Experiment gives C (Fd-3m) a band gap of 5.4 eV (diamond, 298 K). According to LDA, C [Fd-3m] has a calculated energy band gap of 4.30 eV.

At the GW (G0W0@PBE) level, ZrPbS3 [P4mm, No. 99] shows a calculated energy band gap of 1.67 eV.

According to LAK, SnCu2Ag [Pmn21, No. 31] has a calculated energy band gap of 0.00 eV.

At the PBEsol level, AlSc3O6 [Cm, No. 8] (with the lattice vectors of Ga3AlO6) shows a calculated energy band gap of 2.15 eV.

According to HSE06@PBE, an ultrathin sheet of Ge4NH4I has a calculated energy band gap of 1.96 eV.

At the HSE06@PBE level, LiAgClBr [P3m1, No. 156] (+2% equibiaxial strain in (10-10)) shows a calculated energy band gap of 3.34 eV.

According to PBE0, PtZrSi [F-43m, No. 216] (with the lattice vectors of TiPtSi) has a calculated energy band gap of 2.89 eV.

At the PBEsol level, Sn2Ni2Cu3Ag [Amm2, No. 38] (at 12 GPa) shows a calculated energy band gap of 0.00 eV.

According to PBE, GeNiSi [F-43m] has a calculated energy band gap of 0.00 eV.

Experimentally, GaN (wurtzite, P63mc) has a band gap of 3.4 eV (optical). According to GW (G0W0@PBE), GaN [P63/mmc, No. 194] has a calculated energy band gap of 2.41 eV.

At the r2SCAN level, Al3LuO6 [R3, No. 146] (with the lattice vectors of GaAl3O6) shows a calculated energy band gap of 6.62 eV.

In the lab, GaPO4 (P3121) shows a band gap of 7.1 eV. According to PBE+D3(BJ), α-GaPO4 [P3121, No. 152] has a calculated energy band gap of 4.35 eV.

In the lab, PbO (Pbcm) shows a band gap of 2.8 eV (massicot). According to HSE06@PBE, orthorhombic PbO has a calculated energy band gap of 2.98 eV.

According to PBE, Ni2Co2Fe3Mn [Fmmm, No. 69] has a calculated energy band gap of 0.00 eV.

According to HSE06, TiLa2MgO6 [R-3, No. 148] has a calculated energy band gap of 4.87 eV.

At the PBEsol level, AlZr6Sb [C2/m, No. 12] (+2% equibiaxial strain in (001)) shows a calculated energy band gap of 0.00 eV.

According to HSE06@PBE, Pb2CO3Br2 [P4/mbm, No. 127] (at 7.5 GPa) has a calculated energy band gap of 3.63 eV.

At the rSCAN level, an ultrathin sheet of GeBi2S2Te2 shows a calculated energy band gap of 0.25 eV.

According to rev-vdW-DF2, FeMnB8 [P2/m, No. 10] (+2.25% shear deformation between [100] and [010]) has a calculated energy band gap of 0.00 eV.

In experiments on unstrained Pd0.5Co0.5 (alloy), the band gap is 0 eV (metallic, no gap). At the PBEsol level, PdCo [P-6m2, No. 187] (-0.75% strain applied along the [0001] axis) shows a calculated energy band gap of 0.00 eV.

At the r2SCAN+rVV10 level, W2SSe3 [Pmn21, No. 31] shows a calculated energy band gap of 1.09 eV.

When GaAlO3 (alloy, R-3c) is measured, the band gap is 6.45 eV (film, XPS energy-loss onset). At the AM05 level, GaAlO3 [R32] shows a calculated energy band gap of 3.94 eV.

According to PBE, HfZrPb2O6 [Fm-3m, No. 225] has a calculated energy band gap of 2.41 eV.

At the r2SCAN level, an ultrathin sheet of ZrHfSe4 shows a calculated energy band gap of 0.74 eV.

According to GW (G0W0@PBE), TiPbO3 [Amm2, No. 38] (-3% equibiaxial strain in (100)) has a calculated energy band gap of 3.65 eV.

According to PBE, BiLi2PO6 [R3, No. 146] has a calculated energy band gap of 1.61 eV.

According to HSEsol, an ultrathin sheet of ScTeCl (biaxial strain ε∥ = +1%) has a calculated energy band gap of 1.74 eV.

Measurements on unstrained In2ZnTe4 (I-4) find a band gap of 1.4 eV (indirect, photoconductivity). According to HSE06@PBE, defect chalcopyrite In2ZnTe4 (-1% equibiaxial strain in (001)) has a calculated energy band gap of 1.59 eV.

According to r2SCAN, SnGeTe2 [Cm] (+3.6% shear strain between [001] and [010]) has a calculated energy band gap of 0.00 eV.

At the RPBE level, AlGa5Sb6 [C222, No. 21] (-3% equibiaxial strain in (001)) shows a calculated energy band gap of 0.21 eV.

Experimentally, ZrSSe (P-3m1) has a band gap of 1.46 eV (single crystal, n-type, approximate). At the HSEsol level, ZrSSe [P3m1, No. 156] shows a calculated energy band gap of 1.05 eV.

In experiments on unstrained NaScSe2O6 (Pnma), the optical gap is 5.5 eV (298 K, UV-vis diffuse reflectance). At the HSE06 level, NaScSe2O6 [Pnma] (+2.25% shear strain between [010] and [100]) shows a calculated energy band gap of 5.34 eV.